Formula; Symmetry; System; Method; Remark; Result; measured
Zr2InAuO6; Pmm2, No. 25; -; SevenNet-0 (machine-learned potential); -; volume 14.2 Å³ per atom; -
Zn3CdS4; P3m1, No. 156; -; Stillinger-Weber (force field); -; elastic constant C44 26.00 GPa; -
BiSb; R3m; -; MACE-MPA-0 (machine-learned potential); doubtful: it relaxed to a cell whose proportions differ from the given one's by over 8%; volume 34.8 Å³ per atom; -
AlGa2InSe6; R3, No. 146; -; DFT (PBEsol); -; "density 5.686 g/cm³; mean distance to the nearest neighbour 2.545 Å; lattice constant a 6.571 Å; lattice constant c 17.69 Å; mean distance from the Se site to its 4 nearest neighbours 2.630 Å"; -
GeBi2Te4; R-3m, No. 166; -; DFT (PBE); -; "density 7.405 g/cm³; mean distance to the nearest neighbour 3.053 Å; lattice constant a 4.376 Å; lattice constant c 40.61 Å; mean distance from the Bi site to its 6 nearest neighbours 3.307 Å"; density = 7.54 g/cm³ (hexagonal, experimental density), a = 4.328, c = 41.358 Å (powder XRD)
TiRbCsCl6; F-43m, No. 216; -; SevenNet-l3i5 (machine-learned potential); -; bulk modulus 10 GPa; -
NbSrSbS6; P312, No. 149; +1.5% uniaxial deformation along [0001]; DFT (PBEsol); doubtful; density of states within about 0.2 eV of the Fermi level 0.119 states/eV per atom; -
Nd2O2Se; P-3m1; +2% biaxial strain in the (0001) plane; DFT (PBEsol); -; magnetic moment 1.20 μB per atom; -
Ti5NbHf2Si8; Pmm2, No. 25; -; optB88-vdW; doubtful: it includes the strain energy of another functional's geometry; formation energy -0.41 eV per atom; -
MoHfC; P3m1, No. 156; -; DFT (PBE); doubtful: it includes the strain energy of another functional's geometry; formation energy -0.45 eV per atom; -
In2NP; P-4m2, No. 115; -; PBE+D3(BJ); -; "shear modulus (Hill average) 34.35 GPa; Young's modulus (Hill average) 91.09 GPa; elastic constant C11 148.1 GPa; elastic constant C12 44.47 GPa; elastic constant C13 71.44 GPa; elastic constant C33 114.7 GPa"; -
Cu4AuY; F-43m, No. 216; -; SevenNet-l3i5 (machine-learned potential); without LO-TO splitting; highest zone-center phonon 275 cm⁻¹; -
Zr4Hf3N7; C2/m; +3% biaxial strain in the (001) plane, other dimensions held; DFT (r2SCAN); -; "mean distance to the nearest neighbour 2.287 Å; shortest distance from Hf to its first shell of neighbours 2.250 Å; longest distance from Hf to its first shell of neighbours 2.320 Å"; -
GaSc2N3; I4/mmm, No. 139; -; PET-MAD-S 1.6 (machine-learned potential); -; "shear modulus (Hill average) 146.1 GPa; Young's modulus (Hill average) 352.2 GPa; elastic constant C11 406.8 GPa; elastic constant C12 45.79 GPa; elastic constant C13 133.5 GPa; elastic constant C33 358.3 GPa"; -
hcp Pd; -; -1% (10-10) biaxial strain; PET-OMAD-S (machine-learned potential); -; volume 14.5 Å³ per atom; unstrained Pd (Fm-3m): volume = 14.75 Å³/atom (diffraction)
CuLiAgS2; I-4m2, No. 119; 4 GPa; DFT (PBEsol); -; volume 14.8 Å³ per atom; -